orthorhombic In3Se2S2 (Imma, No. 74) was studied in DFT-HSE06, where its atomic volume equals 25.7 Å³ per atom.

Within DFT-PBEsol, the (11-20) face of rhombohedral ordered InTe0.4Se0.2S0.4 (R-3m, No. 166) (6.2 Å slab) is found to have a surface energy γ of 0.34 J/m^2.

orthorhombic ordered Cs0.75Rb0.25CO (Amm2, No. 38) was studied in MACE-MPA-0 (machine-learned potential) (remark: doubtful: the cell and its end members may not have kept one structure), where its energy of mixing ΔE_mix (reference states: CsCO and RbCO, both in space group I4/mmm) equals 5.629 meV per atom.

The V_Eu (q = 0) defect in cubic EuHg intermetallic (Pm-3m, No. 221) (32-atom cell, Hg-rich growth conditions) was studied in MACE-MPA-0 (machine-learned potential), where its formation energy E_f equals 0.58 eV.

Within DFT-PBEsol, triclinic K2Li2TiS4 (potassium lithium titanium sulfide) (P1, No. 1) is found to have an energy at which optical absorption first reaches 10 per micrometre of 2.445 eV, a 589 nm reflectivity of 20.07 %, an index of refraction at 589 nm of 2.581, an optical constant k at λ = 589 nm of 0.304, an index of refraction at 193 nm of 1.689 and an optical constant k at λ = 193 nm of 1.221.

The Co_Pt (q = 0) defect (next to 4 Co, 1 Cu and 7 Pt) in orthorhombic CoPt3Cu2 intermetallic (Pmm2, No. 25) (36-atom cell, μ_i = μ_i(pure element)) was studied in DFT-HSE06 (remark: doubtful: it includes the strain energy of another functional's geometry), where its formation energy E_f equals -0.17 eV.

The Cd_Zn defect in monoclinic SnZnSi2O7 (C2/c, No. 15) (1-in-4 replacement) was studied in DFT-HSE06, where its computed max. energy gap near E_F equals 4.761 eV and its computed energy separation between the highest filled and lowest empty states equals 4.761 eV.

Within rVV10, monoclinic HfSnPtSe6 (hafnium tin platinum selenide) (Cm, No. 8) is found to have a lowest zone-centre optic mode frequency (negative when imaginary) of 34.76 cm⁻¹.

Cl substituting for F (next to 2 Cd) in Rb2MgCdF6 (P4/mmm) (1 in 18) was studied in r2SCANh, where its computed max. energy gap near E_F equals 6.146 eV and its computed energy separation between the highest filled and lowest empty states equals 6.146 eV.

Within HISS, rhombohedral IrNi3Si4 (iridium nickel silicide) (R3, No. 146) is found to have an average DOS within approximately ±0.4 eV of the Fermi level of 0.173 states/eV per atom.

The (11-20) face of hexagonal LaRhGa intermetallic (P6_3/mmc, No. 194) (8.7 Å slab) was studied in DFT-HSE06, where its average DOS within approximately ±0.2 eV of the Fermi level equals 0.567 states/eV per atom.

In experiments on Ta2O5 (amorphous), the Young's modulus is 140 GPa (film). In experiments on Ta2O5 (phase not stated), the shear modulus is 58 GPa (effective C44 of textured sputtered film, surface acoustic waves), the Poisson's ratio is 0.29 (film), the longitudinal speed of sound is 4.8 km/s (textured sputtered film, surface acoustic waves) and the transverse speed of sound is 2.6 km/s (textured polycrystalline sputtered film). Within DFT-PBEsol, Ta2O5 (C2/m) is found to have a reciprocal of the direction-averaged inverse hole effective mass of 1.252 m_e, an isotropic shear modulus μ (Hill approximation) of 24.42 GPa, an E_Hill of 65.30 GPa, a ν_H of 0.337, a speed of sound (longitudinal, polycrystalline) of 4.122 km s⁻¹ and a transverse sound velocity v_t of the polycrystalline aggregate of 2.043 km s⁻¹.

Within DFT-PBEsol, the (010) face of monoclinic Hf2NiGe2 (hafnium nickel germanide) (C2/m, No. 12) (5.9 Å slab) is found to have a surface energy γ of 2.29 J/m^2.

Within DFT-r2SCAN, the Sn_W defect in cubic BaW4O12 (barium tungsten oxide) (Im-3m, No. 229) (1-in-8 replacement) is found to have an average DOS within approximately ±0.4 eV of the Fermi level of 0.089 states/eV per atom.

monoclinic Pt2TaSeS4Te (Cm, No. 8) was studied in DFT (LDA), where its computed E_gap equals 0.00 eV.

The Ta_Li defect (site 2 of 2) in Föppl-structure LiO (1-in-16 replacement) was studied in DFT-PBEsol, where its a-axis length equals 3.011 Å, its lattice constant c equals 8.752 Å, its average distance from the dopant site to its 6 nearest neighbors equals 2.023 Å and its change in cell volume per atom equals 7.519 %.

Within optB88-vdW, monoclinic Ga2Al3InTe3Se3 (Cm, No. 8) (remark: doubtful: it includes the strain energy of another functional's geometry) is found to have an energy of mixing ΔE_mix (reference states: InGa5Te3Se3 and InAl5Te3Se3, both in space group Cm) of -6.433 meV per atom.

Within DFT-PBEsol, the N_i (q = 0) defect in hexagonal Hf3B2Bi (P6_3/mmc, No. 194) (simulation box of 36 atoms) is found to have an average DOS within approximately ±0.4 eV of the Fermi level of 0.387 states/eV per atom.

Zn substituting for Rh in MgFeRhPt (F-43m) (1 in 8) was studied in PET-OMat-S (machine-learned potential), where its substitution energy equals 0.63 eV.

Within r2SCAN+SOC, the (110) face of orthorhombic Mo2WGe4Si2 (Fmm2, No. 42) (8.0 Å slab) (remark: doubtful: it includes the strain energy of another functional's geometry) is found to have a surface energy γ of 1.97 J/m^2.

rhombohedral CaLa2Ir intermetallic (R-3m, No. 166) was studied in DFT-PBEsol (remark: without LO-TO splitting), where its highest optical phonon frequency at Γ equals 136 cm⁻¹.

Hg substituting for Ga in Y2CuGa (P4/mmm) (1 in 8) was studied in optB88-vdW (remark: doubtful: it includes the strain energy of another functional's geometry), where its substitution energy equals 0.30 eV.

Measurements on Ba2LaRuO6 (P-1) find an ordered moment of 1.96 μB (powder, for Ru, neutron diffraction). Ba2LaRuO6 (P-1) was studied in MVS (remark: not the ground state), where its maximum atom-resolved spin moment equals 2.200 μB.

The (100) face of tetragonal PbCs2Cl2Br2 (I4/mmm, No. 139) (5.6 Å slab) was studied in PET-OMAD-S (machine-learned potential), where its surface energy γ equals 0.09 J/m^2.

Within DFT-HSE06, the (010) surface of Ag5In2Sn2 (P-1) (20.3 Å film) is found to have a computed E_gap of 0.00 eV.

Within DFT-HSE06, the Co_Ge defect in chalcopyrite CdGeP2 (1-in-8 replacement) is found to have a computed energy separation between the highest filled and lowest empty states of 0.000 eV, a net spin magnetic moment per cell of 1 μB and a maximum atom-resolved spin moment of 1.590 μB.

Within DFT-PBEsol, the (10-10) face of trigonal Cr2Al intermetallic (P-3m1, No. 164) (10.5 Å slab) is found to have an average DOS within approximately ±0.2 eV of the Fermi level of 0.821 states/eV per atom, a spin polarization P close to the Fermi level of -2.50 % and a maximum atom-resolved spin moment of 1.342 μB.

The V_In (q = 0) defect (next to 2 As and 2 N) in orthorhombic Al2In2NAs3 (Amm2, No. 38) (simulation box of 32 atoms) was studied in DFT-HSE06, where its average DOS within approximately ±0.4 eV of the Fermi level equals 0.279 states/eV per atom.

Within PET-MAD-S 1.6+D3(BJ) (machine-learned potential), the (100) face of orthorhombic ordered In0.5Ga0.5S0.5Se0.5 (Pmn2_1, No. 31) (5.8 Å slab) is found to have a surface energy γ of 0.79 J/m^2.

The V_Zr (q = 0) defect (13-fold site) in trigonal Zr6AuSn2 intermetallic (P31m, No. 157) (27-atom cell, μ_i = μ_i(pure element)) was studied in DFT-r2SCAN, where its formation energy E_f equals 3.14 eV.

orthorhombic ZrTi2WN2 (zirconium titanium tungsten nitride) (Amm2, No. 38) was studied in PET-OMAD-S (machine-learned potential) (remark: without LO-TO splitting), where its highest optical phonon frequency at Γ equals 676 cm⁻¹.

Within DFT-PBEsol, Li2HgSiSe4 (Pmn21) is found to have a heat of formation of -0.71 eV atom⁻¹.